First-principles data

Formula & Symmetry & experiment & Theory & Result \\
\hline
CaSc2O4 & Fd-3m & CaSc2O4 (Pnma): volume 11.80 Å³/atom (diffraction) & MACE-MPA-0+D3(BJ) (machine-learned potential) & volume 13 Å³/atom \\
MgTaO3 & Cmcm & - & r²SCAN & density 5.513 g/cm^3; mean NN distance 1.918 angstrom; lattice constant a 5.811 angstrom; b 9.948 angstrom; lattice constant c 5.278 angstrom; average distance from the Ta site to the atoms in its nearest-neighbour shell 1.790 angstrom \\